compound; symmetry; experiment; theory; volume [Å³/atom]
PdAl6; P4/mmm; -; DFT (r2SCAN); 16.7
TiNiB (titanium nickel boride); P-3m1, trigonal; -; DFT (r2SCAN); 11.0
Au2GeSe3; Cmc21, orthorhombic; -; r2SCAN+D3(BJ); 25.6
Ti-Cu compound Ti3Cu4; I4/mmm, tetragonal; volume 13.86 Å³/atom (diffraction); DFT (r2SCAN); 13.7